vdW-DF-C09 gives rhombohedral Bi₂Te₃ (space group R-3m) (remark: without LO-TO splitting) a highest optical phonon frequency at Γ of 148 cm^-1. As measured, it has a highest zone-centre phonon of 132.1 cm⁻¹ (Raman).
MACE-MPA-0 (machine-learned potential) predicts that monoclinic Zn₂Pb₃Se₂Te₃ (space group Cm) has a GH of 7.27 GPa, a Hill Young's modulus EH of 19.06 GPa, a max. Γ phonon freq. (computed cell) of 210.8 cm^-1, a Poisson's ratio (Voigt–Reuss–Hill average) of 0.310, a polycrystalline longitudinal sound velocity of 2.049 km s⁻¹ and a shear sound speed (polycrystalline) of 1.075 km s⁻¹.
HSE06 predicts that SnSi3 (space group Cmcm) (-1.5% biaxial strain in the (100) plane) has a calculated energy band gap of 0.00 eV.
BLYP predicts that trigonal YLaO₃ (space group P3m1) (-2.25% biaxial strain in the (0001) plane, other dimensions held) has a calculated energy band gap of 4.27 eV.
r²SCAN+D3(BJ) predicts that rhombohedral TiNBr (space group R-3m) (-1% uniaxial strain along [11-20]) has an E(ε) − E(0) of 0.734 meV atom⁻¹ and a uniaxial stress (tension positive) of -1.466 GPa.
PBEsol gives α-Si3N4 (space group P31c) (+1.5% biaxial strain in the (11-20) plane) an average volume per atom of 10.7 Å³/atom. As measured, unstrained Si3N4 (P31c) has a volume of 10.49 Å³/atom (diffraction).
PBEsol gives Li5HF4 (space group R-3m) (+2% biaxial strain in the (0001) plane) an E(ε) − E(0) of 3.046 meV atom⁻¹ and a half-trace of the in-plane stress tensor (compression negative) of 2.919 GPa.
PBEsol gives Cs3SeO4F (space group P-43m) a GH of 10.89 GPa, a Hill Young's modulus EH of 28.58 GPa, an elastic stiffness c11 of 37.44 GPa, an elastic stiffness c12 of 19.19 GPa and an elastic stiffness c44 of 12.26 GPa.
HSE06 gives ScAlPAs (space group P3m1) a calculated direct band gap of 2.446 eV.
PET-OMAD-S (machine-learned potential) predicts that rhombohedral CdCN₂ (space group R-3m) has a GH of 21.48 GPa, a Hill Young's modulus EH of 59.81 GPa, a max. Γ phonon freq. (computed cell) of 2030 cm^-1, a Poisson's ratio (Voigt–Reuss–Hill average) of 0.392, a polycrystalline longitudinal sound velocity of 4.999 km s⁻¹ and a shear sound speed (polycrystalline) of 2.105 km s⁻¹.
r²SCAN gives tetragonal BaN₂ (space group I4/mmm) a calculated density of 4.976 g/cm^3, an average nearest-neighbor distance of 1.721 angstrom, a cell length a of 4.082 angstrom, a lattice parameter c of 6.623 angstrom and an average nearest-neighbor distance at the 10-coordinate Ba site of 2.900 angstrom.
r²SCAN gives tetragonal Al₃Fe₄ (space group I4/mmm) an average volume per atom of 12.7 Å³/atom.
PBEsol predicts that hexagonal RhTiP (space group P-62m) has a formation enthalpy of -1.21 eV per atom.
HSE06 predicts that monoclinic V₂HfSrO₈ (space group C2/m) has a calculated energy band gap of 4.61 eV.
PET-OMAD-S (machine-learned potential) gives cubic InAgMg (space group F-43m) a polycrystalline longitudinal sound velocity of 3.477 km s⁻¹, a shear sound speed (polycrystalline) of 1.488 km s⁻¹ and a Debye temperature from elastic constants of 177.2 K.
LDA predicts that HfTiVN3 (space group Imm2) (remark: doubtful: it includes the strain energy of another functional's geometry) has a formation enthalpy of -1.84 eV per atom.